Simulation summary

[DFT-LDA] trigonal Mo₃N₄Ta (P3̄m1), on the lattice of VMo3N4: density of states within about 0.2 eV of the Fermi level = 0.335 states/eV per atom
[DFT (PBEsol)] rhombohedral Al₃GaO₆ (R3̄), +1% biaxial strain in the (0001) plane: strain normal to the (0001) plane = -0.497 %
[DFT-LDA] Co2PGe (P-6m2): energy of formation = -0.4 eV/atom
[DFT-LDA] monoclinic MoS₂Se₂W (Cm): calculated smallest direct gap = 1.364 eV; vs experiment: MoS2Se2W (alloy, P63/mmc): optical gap 1.74 eV (nanostructure, UV-Vis absorbance)